Computed values

Within revPBE+D3, celestite (O<sub>4</sub>SSr) is found to have an atomic volume of 13.1 Å^3/atom. Experimentally, O4SSr (Pnma) has a volume of 12.78 Å³/atom (diffraction).
Tl2Hg3Te4 (C2/c) was studied in RPBE (remark: it relaxed far from the starting structure), where its atomic volume equals 53.3 Å^3/atom. Measurements on it find a volume of 31.42 Å³/atom (293 K, diffraction).
Within r²SCAN0, α-OSn is found to have an atomic volume of 17.7 Å^3/atom. When it is measured, the volume is 17.48 Å³/atom (diffraction).
IrSe<sub>2</sub> (Pnma) was studied in SCAN, where its atomic volume equals 19.5 Å^3/atom. In the lab, IrSe2 (Pnma) shows a volume of 19.35 Å³/atom (diffraction).